Simulation summary

LaZn$_2$ (#74) by PET-OMat-S (machine-learned potential) => enthalpy of formation -0.38 eV atom⁻¹ [experiment: formation enthalpy = -101.1 kJ/mol, or -0.3493 eV/atom (powder, 298 K, solution calorimetry in liquid tin)]
Al$_2$BiO$_6$Sc (#146), (0001)-plane biaxial strain: +2% by PBE => lattice parameter a 5.378 Å, c-axis lattice parameter 13.22 Å, ρ$_{calc}$ 6.077 g/cc, nearest-neighbor distance averaged over all atoms 1.994 Å, shortest bond length from O to its first coordination sphere 1.908 Å, longest center-to-vertex distance in the O coordination polyhedron 2.372 Å
AlAs$_4$B$_3$ (#44) by PBE (remark: doubtful: it includes the strain energy of another functional's geometry) => enthalpy of formation 0.51 eV atom⁻¹
Al3InP4 (Pm-3m) by PBEsol => ρ$_{calc}$ 3.861 g/cc, nearest-neighbor distance averaged over all atoms 2.581 Å, lattice parameter a 5.161 Å, mean distance between the phosphorus site and the 6 closest atoms 2.581 Å